First-principles data

At the r²SCAN level, Hf_Ti in intermetallic Ti₆Pt₇Al₁₆ (Fm3̄m) (sublattice concentration 1/6) shows an average DOS within approximately ±0.4 eV of the Fermi level of 0.281 states/eV per atom. According to HSE06, the Ag₂GeS₃ (100) surface (Imm2) (thickness t = 7.6 Å) has an IP of 6.36 eV. At the HSEsol level, Ti4CuGa5 (P4/m) shows a computed band gap of 0.00 eV. According to PBEsol, NdB3O6 (C2/c) has a lattice parameter a of 9.738 angstrom, a lattice constant b of 8.033 angstrom, a cell parameter along the c axis of 6.334 angstrom, a D_calc of 4.530 g/cm^3, a ⟨d_NN⟩ of 1.474 angstrom and a lattice parameter β (conventional cell) of 126.2 deg. When NdB3O6 (C2/c) is measured, a = 9.832, b = 8.093, c = 6.377 Å (single crystal, single-crystal X-ray diffraction, on the paper's own axes). According to PBEsol, Cd_Sc in intermetallic Sc₂HfIn (P4/mmm) (sublattice concentration 1/16) has a lattice parameter a of 3.242 angstrom, a cell parameter along the c axis of 8.346 angstrom, a ⟨d_NN⟩ (dopant site, 12-fold coordination) of 3.151 angstrom and a volumetric strain based on volume per atom of -0.222 %. At the HSE06 level, the (110) surface of Hf5C4N (C2/m) (12.3 Å film) shows an average DOS within approximately ±0.2 eV of the Fermi level of 0.194 states/eV per atom. At the HSE06 level, the intermetallic Hf₂Ni₃CuAl₂ (112̄0) surface (P3m1) (thickness t = 6.1 Å) (remark: doubtful: it includes the strain energy of another functional's geometry) shows a surface formation energy of 2.21 J m⁻². At the optB88-vdW level, Va_Zr⁰ (14-fold site) in intermetallic Zr₆PdBi₂ (P31m) (27 atoms/cell) shows an average DOS within approximately ±0.4 eV of the Fermi level of 0.920 states/eV per atom. According to r²SCAN, the scandium molybdenum oxide Sc₂MoO₆ (P4₂/mnm) has an average volume per atom of 11.7 Å³ per atom. At the r²SCAN level, the intermetallic HfPtAl (101̄0) surface (P6̄2m) (thickness t = 6.1 Å) shows a surface formation energy of 2.25 J m⁻². According to r²SCAN, HfTaVC2 (R3m) has a lattice parameter a of 3.129 angstrom and a cell parameter along the c axis of 22.09 angstrom. At the r²SCAN+SOC level, the intermetallic NbW₃Mo₂ (110) surface (P4/mmm) (thickness t = 8.9 Å) shows a vacuum work function of 4.69 eV. According to r²SCAN+D4, Au6Si (P4/mmm) has an average DOS within approximately ±0.4 eV of the Fermi level of 0.302 states/eV per atom. According to HSE06, a 2D sheet of SnAsTe₃ (R3m) (1L) (remark: doubtful: it includes the strain energy of another functional's geometry) has a ΔE_f of -0.05 eV per atom. According to r²SCAN+SOC, MoRhPt (I4mm) has an average DOS within approximately ±0.4 eV of the Fermi level of 0.736 states/eV per atom. At the r²SCAN+D4 level, Va_Ca⁰ in intermetallic Ca₂Zn₂In (P4/mbm) (30 atoms/cell) shows an average DOS within approximately ±0.4 eV of the Fermi level of 0.525 states/eV per atom. According to HSE06+D3(BJ), a 2D sheet of hafnium zirconium vanadium sulfide HfZrVS₆ (R3) (2-layer) has a largest local spin magnetic moment μ_spin of 1.044 Bohr magnetons. At the r²SCAN level, Laᵢ⁰ in intermetallic La₃Pt₄Zn₄ (C2/m) (33 atoms/cell) shows an average DOS within approximately ±0.4 eV of the Fermi level of 0.523 states/eV per atom. At the PET-OMAD-S (machine-learned potential) level, the (110) surface of VRh8 (I4/mmm) (11.3 Å film) shows a surface formation energy of 2.38 J m⁻². According to r²SCAN+rVV10, the (100) surface of WCoPt2 (I4/mmm) (5.7 Å film) has a vacuum work function of 5.27 eV. According to r²SCAN, Pt_Ag in rock-salt AgCl (sublattice concentration 1/16) has a cell spin magnetic moment of 1 Bohr magnetons and a largest local spin magnetic moment μ_spin of 0.678 Bohr magnetons. At the HSE06 level, stannite Cu₂ZnSnS₄ shows a directionally averaged hole effective mass (harmonic mean) of 0.410 m0. According to PET-MAD-S 1.6 (machine-learned potential), Hf_Mo in cubic perovskite BaMoO₃ (sublattice concentration 1/8) has a substitutional energy of -4.60 eV. According to HSE06, the (110) surface of ZnO (I4cm) (4.5 Å film) has a computed band gap of 2.72 eV. Measurements on bulk ZnO (phase not stated) find a band gap of 3.2 eV (probably optical gap).